Calculated properties

[MS2] ordered AlAs₀.₈Sb₀.₂ (I4̄), ε_[001] = +2.25%, uniaxial: computed bandgap energy = 1.60 eV
[evGW@r2SCAN] ScSeF (Pmmn): computed bandgap energy = 3.48 eV
[BLYP] Mg2B3 (C2/m): computed bandgap energy = 0.00 eV
[PBEsol] ordered Cd₀.₅Zn₀.₅Te (Pm): computed bandgap energy = 0.84 eV
[HSE06] Ca4Zn2N2BiSb (P4/mmm), P4/mmm order with 100% unlike pairs: computed bandgap energy = 0.00 eV
[PBE0@PBE] SnMg₂F₆ (P6̄2m): computed bandgap energy = 5.89 eV
[HSEsol] B35 iron germanide: computed bandgap energy = 0.00 eV; vs observed: band gap 0 eV (hexagonal kagome (CoSn type), metallic, no gap)
[optB88-vdW] CuSn (I4/mmm): computed bandgap energy = 0.00 eV
[rSCAN] MoCuAl₂ (P4/mmm), biaxially strained by +1.2% in the (100) plane: computed bandgap energy = 0.00 eV
[HSE06] In₄CuO₇ (C2/m), at a pressure of 8 GPa: computed bandgap energy = 0.00 eV
[vdW-DF2] ScZrBi (I4/mmm), biaxially strained by -4.5% in the (110) plane: computed bandgap energy = 0.00 eV
[TASK] ordered Sn₀.₂₅Si₀.₇₅SbS (P1), using the SnSi₃As₄S₄ cell parameters: computed bandgap energy = 0.81 eV
[HISS] C₈H₁₈As₂O₄ (C2/m): computed bandgap energy = 6.09 eV
[PBEsol0] Ga₇As₄Sb₃ (R3): computed bandgap energy = 1.82 eV
[LDA] CBr₂Se₄ (Pna2₁), ε_[010] = -0.75%, uniaxial: computed bandgap energy = 1.34 eV
[rev-vdW-DF2] PbAs (C2/m): computed bandgap energy = 0.00 eV